First-principles data

With DFT (r2SCAN), we obtain for magnesium cadmium zinc telluride (Mg3CdZn4Te8) (#156) a directionally averaged hole effective mass (harmonic mean) of 0.398 m0.
With DFT (r2SCAN), we obtain for CoGe2I6 (C2/m) a max. atomic spin moment ms of 2.529 μB.
With PBEsol+SOC, we obtain for cerium silver germanide (CeAgGe) (#186) a max. atomic spin moment ms of 0.763 μB and a largest magnitude of the atomic orbital moment μL of 0.623 μB. When it is measured, the ordered moment is 1.6 μB (for Ce, neutron powder diffraction).
With Stillinger-Weber (force field), we obtain for 2H-ZnS (-1% biaxial strain parallel to (10-10)) an atomic volume of 19.6 Å³/atom. In experiments on unstrained ZnS (P63mc), the volume is 19.81 Å³/atom (diffraction).
Calculations on tin lead silicide (Sn3Pb6Si) (#160) with DFT (r2SCAN) (remark: without LO-TO splitting) yield a highest phonon wavenumber at q = 0 (without LO–TO splitting) of 258 cm^-1.
Calculations on intermetallic Pd4Cu2InSn (#65) with RPA@r2SCAN yield a mixing energy relative to Pd2CuIn and Pd2CuSn in the I4/mmm structure of -2.863 meV/atom.
Calculations on magnesium yttrium scandium phosphide (MgY2ScP) (#123) with DFT (PBEsol) yield a K0 of 61 GPa.
With DFT (r2SCAN), we obtain for Mo4W5 (P-3m1) a lattice parameter a of 4.474 Å, a unit-cell parameter c of 8.191 Å, a theoretical density of 15.24 g/cm^3, a mean NN distance of 2.729 Å, a shortest Mo–neighbor distance in the first coordination shell of 2.728 Å and a longest Mo–X distance (X = first-shell neighbor) of 2.741 Å.
Calculations on indium gallium aluminum arsenide (InGa3Al3As7) (#160) with DFT (r2SCAN) (remark: without LO-TO splitting) yield a highest phonon wavenumber at q = 0 (without LO–TO splitting) of 384 cm^-1.
Calculations on CsRbHOCl (P1) (-0.75% biaxial strain in the (001) plane) with hybrid DFT (HSE06) (remark: without LO-TO splitting) yield a highest phonon wavenumber at q = 0 (without LO–TO splitting) of 3852 cm^-1.
Calculations on LuInOSe2 (P4/nmm) with hybrid DFT (HSE06) yield a ΔEf of -1.85 eV atom⁻¹.
With MS-PBEl, we obtain for PdGeSe4 (#10) an electronic DOS in a window of about ±0.2 eV centered on the Fermi energy of 0.102 states/eV per atom.
Calculations on HgGeSe (#31) with hybrid DFT (HSE06) yield a computed band-gap energy of 0.00 eV.
With DFT (LDA), we obtain for calcium rhodium gallium silicide (CaRh2GaSi) (#107) a ΔEf of -0.89 eV atom⁻¹.
With GFN1-xTB (tight binding), we obtain for SnSiGe2 (#156) (uniaxial strain ε = +4.5% along [1-100]) an atomic volume of 26.0 Å³/atom.
With DFT (r2SCAN), we obtain for Mg2Zn2Se3Te (#6) a lowest ω_opt(Γ) (< 0 if imaginary) of 49.57 cm^-1.
Calculations on intermetallic Pd2NiGa (#123) with hybrid DFT (HSE06) (remark: without LO-TO splitting) yield a highest phonon wavenumber at q = 0 (without LO–TO splitting) of 235 cm^-1.
Calculations on magnesium beryllium sulfide (Mg3BeS4) (#166) with DFT (r2SCAN) yield an atomic volume of 16.3 Å³/atom.
With r2SCAN+SOC, we obtain for Be2Zn2TeSe3 (#6) a computed lowest direct band-gap energy E_dir of 1.860 eV.
With hybrid DFT (HSE06), we obtain for zinc-blende MgSe (#216) (+1.6% biaxial strain parallel to (001)) a computed band-gap energy of 3.53 eV. Measurements on unstrained MgSe (zinc blende, F-43m) find a band gap of 4.05 eV (300 K).
With optB88-vdW, we obtain for In2PBi (I-42d) (remark: doubtful: it includes the strain energy of another functional's geometry) a ΔEf of -0.08 eV atom⁻¹.
Calculations on rock-salt ScSe (-2% biaxial strain parallel to (001)) with DFT (LDA) yield a computed band-gap energy of 0.00 eV.
With DFT (r2SCAN), we obtain for TaMoSi2As2 (#99) a theoretical density of 8.514 g/cm^3, a mean NN distance of 2.587 Å, a lattice parameter a of 3.488 Å, a unit-cell parameter c of 7.740 Å and an average of the 9 shortest interatomic distances from the Mo site of 2.649 Å.
With DFT (PBEsol), we obtain for intermetallic WRu2Zn (#225) an electronic DOS in a window of about ±0.2 eV centered on the Fermi energy of 0.155 states/eV per atom and a Fermi-surface average of vF of 5.222 10⁵ m/s.
With DFT (r2SCAN), we obtain for zirconium tantalum carbide (ZrTa2C2) (#71) an atomic volume of 14.0 Å³/atom.
Calculations on intermetallic Ru2AlNi (#25) with DFT (r2SCAN) yield an e-ph coupling constant of 0.305 and an electronic mean free path at T = 300 K of 6.671 nm.
Calculations on zirconium rhenium sulfide (ZrReS4) (#8) with rVV10 yield a K0 of 50 GPa.
Calculations on Ca4BiSe2I (#139) with hybrid DFT (HSE06) yield a computed lowest direct band-gap energy E_dir of 1.854 eV.
Calculations on RbTlCuAuI4 (#5) with rev-vdW-DF2 yield an atomic volume of 38.8 Å³/atom.
With MS2, we obtain for MgAu2GeO4 (I-4) (remark: doubtful: it includes the strain energy of another functional's geometry) a ΔEf of -1.08 eV atom⁻¹.
Calculations on intermetallic MnRhPtAu (#47) with PBEsol+DMFT yield a max. long-lived d moment (PM state) of 3.953 μB and a largest instantaneous d-shell magnetic moment of 4.057 μB.
With hybrid DFT (HSE06), we obtain for Ga2BP3 (#119) a computed lowest direct band-gap energy E_dir of 1.475 eV.